r2SCAN+rVV10 gives NbON [Pca21] a density ρ of 6.54 g/cm^3, a formation energy with respect to competing phases of 44 meV atom⁻¹ and an atomisation energy per atom of 6.82 eV per atom.
HSE06 predicts that Zn2Be3Si5N10 [Pc] has an atomic volume of 9.1 Å^3/atom.
r²SCAN gives Ir2RhVTaMgSb3 [Cm] a calculated lowest direct bandgap of 0.98 eV.
r²SCAN gives PdSi12As6 [R-3] a density ρ of 3.65 g/cm^3 and an atomisation energy per atom of 4.09 eV per atom.
r²SCAN gives the (100) MgP2 surface [Pna21] a surface energy γ of 0.55 J m⁻².
r²SCAN predicts that HfPr2As2F4 [P-3m1] has a formation energy from the elements of -3.15 eV per atom.
linear response in r2SCAN gives AlB2-type NbB2 [P6/mmm] an electron-phonon coupling constant λ of 0.81. As measured, NbB2 (P6/mmm) has an electron–phonon coupling constant of 0.36 (polycrystal, by McMillan's formula, McMillan formula from calorimetric Tc and Debye temperature).
r²SCAN gives Ta5Ti3Pb3Ca4O24F3 [P1] a bulk modulus K of 125 GPa.
Boltzmann transport with scattering in proportion to the density of states (r2SCAN's bands fitted to HSE06's, with spin-orbit coupling) gives As2S3 [R-3m] (temperature: 600, bands: hse06, doping: 21) an n-type Seebeck coefficient S (n = 10²¹ cm⁻³, T = 600 K, τ⁻¹ ∝ DOS) of -21 μV/K and a thermopower at 600 K for hole doping of 10²¹ cm⁻³ in the DOS scattering model of 92 μV/K.
r²SCAN gives VTaC [P3m1] a bulk modulus K of 250 GPa.
r2SCAN+rVV10 gives W3Ta2Ge2Si8 [C2] a modulus of elasticity in shear of 143 GPa and a tensile modulus of 350 GPa.
HSE06 with spin-orbit coupling predicts that GaGeSe [P-3m1] has a calculated band gap of 0.97 eV.
r²SCAN gives Zn2CdS3 [Cc] a density ρ of 4.40 g/cm^3, a formation energy with respect to competing phases of 10 meV atom⁻¹ and an atomisation energy per atom of 3.06 eV per atom.
GGA-PBEsol predicts that UCa2O5 [P21/c] has a density ρ of 5.76 g/cm^3 and a formation energy with respect to competing phases of 31 meV atom⁻¹. Measurements on it find a density of 5.55 g/cm³ (294.65 K).
r²SCAN predicts that Hg4Pt [Im-3m] has a magnetization M of 0.00 μB per atom.
r2SCAN+rVV10 gives LaBe2N2 [P4/mbm] a density ρ of 5.24 g/cm^3, a formation energy with respect to competing phases of -19 meV atom⁻¹, an atomisation energy per atom of 5.62 eV per atom and a DOS at the Fermi level of 0.22 per eV per atom.